First-principles data

r2SCAN meta-GGA run on V2Al (P42/mnm) finished: DOS within ~0.4 eV of EF = 0.879 states/eV per atom
PBE+D3(BJ) run on 2H-CuAlO2 (P63/mmc), at 10 GPa finished: calculated VBM–CBM gap = 2.15 eV
r2SCAN meta-GGA run on rutile GeO2 finished: VRH shear modulus G = 151.9 GPa, modulus of elasticity (Hill average) = 380.1 GPa, elastic constant C11 = 341.8 GPa, elastic constant C12 = 188.2 GPa, elastic constant C13 = 177.3 GPa [observed: shear modulus 150.9 GPa (rutile, 293 K, Hill average of single-crystal elastic constants, ultrasonic pulse), Young's modulus 378 GPa (tetragonal), C11 337.2 GPa (rutile structure, 298 K), C12 188.2 GPa (single crystal, ultrasonics), C13 187.4 GPa (rutile structure, 298 K)]
DFT (PBE) run on ordered NiGe0.125Si0.875 (Pm), ε = +3.6% along [001], all other strain components zero finished: avg. NN distance rNN = 2.315 Å, distance from germanium to the closest atom in its first coordination shell = 2.373 Å, maximum first-shell Ge–neighbour separation r_max = 2.748 Å
PET-OMat-S (machine-learned potential) run on MgSn2Cd2S5 (Imm2) finished: atomic volume = 22.0 A^3/atom
SevenNet-l3i5 (machine-learned potential) run on ordered W0.25Mo0.75Si2 (C2/m), (001) plane strained biaxially by +0.8% finished: atomic volume = 13.7 A^3/atom
MACE-MPA-0 (machine-learned potential) run on ordered Na0.5Li0.5Te (P63/mmc), (0001) plane strained biaxially by -1.5% finished: strain energy = 2.339 meV/atom, average in-plane normal stress (+ tensile, − compressive) = -0.889 GPa
DFT (PBE) run on FePtCo (Imm2) finished: formation energy from the elements = -0.08 eV per atom
DFT (PBE) run on delafossite CuRhO2 (R-3m), +3.6% biaxial strain in the (0001) plane finished: atomic volume = 12.6 A^3/atom [observed: unstrained CuRhO2 (R-3m): volume 11.71 Å³/atom (diffraction)]
DFT (PBE) run on spinel HgCr2S4 finished: magnetic moment = 0.86 μB per atom [observed: saturation moment per atom 0.78 μB (spinel, in a saturating field, metamagnetic, spiral order in zero field)]
HSE06 hybrid DFT run on ordered PbS0.25Se0.75 (P-6m2) finished: calculated direct gap Eg,dir = 1.721 eV
PBE0@PBE run on paraelectric LiNbO3, (11-20) plane strained biaxially by +1.5% finished: calculated VBM–CBM gap = 5.02 eV [observed: unstrained LiNbO3 (R3c): band gap 4.0 eV (approximate)]
GW (G0W0 from PBEsol) run on CdSiCS (P3m1) finished: calculated direct gap Eg,dir = 1.731 eV
DFT (PBE) run on ordered Hf0.5Zr0.5N (P-6m2), uniaxial [1-100] strain of -0.5% finished: unit-cell edge length a = 3.163 Å, c lattice constant = 5.476 Å, calculated density = 10.39 g cm⁻³, avg. NN distance rNN = 2.273 Å, distance from nitrogen to the closest atom in its first coordination shell = 2.267 Å, maximum first-shell N–neighbour separation r_max = 2.299 Å
DFT (PBE) run on Ba2MnFeO6 (P4/mmm) finished: magnetic moment = 0.70 μB per atom
DFT-LDA run on ordered Ga0.5Al0.5N (P3m1), uniaxial [0001] strain of -1.5% finished: calculated VBM–CBM gap = 2.91 eV
PBE+U+D3(BJ)-ATM run on ZnSn3O4 (I4mm), uniaxial [001] strain of -2% finished: atomic volume = 16.9 A^3/atom
DFT (PBEsol) run on TiSiO4 (P2) finished: softest optical mode frequency at q = 0 (negative if unstable) = 33.63 1/cm
r2SCAN meta-GGA run on Rb2NaFe2F7 (I4/mmm) finished: highest spin magnetic moment among all atomic sites = 3.660 μ_B
PBE+D3(BJ) run on BiSbTe2 (P3m1), uniaxial [1-100] strain of -1.2% finished: unit-cell edge length a = 4.259 Å, c lattice constant = 24.84 Å, calculated density = 7.419 g cm⁻³, avg. NN distance rNN = 3.043 Å, distance from bismuth to the closest atom in its first coordination shell = 2.982 Å, maximum first-shell Bi–neighbour separation r_max = 3.266 Å
DFT (PBEsol) run on RbLaCuO3 (Imm2), 8 GPa finished: atomic volume = 14.2 A^3/atom
PET-OMat-S (machine-learned potential) run on Cs2ZnS2 (Ibam) finished: K0 = 18 GPa
PBE+D3(BJ) run on TiMoS4 (P-6m2), uniaxial [1-100] strain of +0.75% finished: atomic volume = 17.8 A^3/atom
SevenNet-l3i5 (machine-learned potential) run on ordered K0.5Na0.5ZnF3 (Fm-3m), uniaxial [001] strain of +3% finished: atomic volume = 13.9 A^3/atom